First-principles data

HSE06 gives Ba2LaRuO6 (space group R-3, no. 148) (remark: not the ground state) a largest on-site spin moment of 1.887 Bohr magnetons. In experiments on Ba2LaRuO6 (P-1), the ordered moment is 1.96 μB (powder, for Ru, neutron diffraction).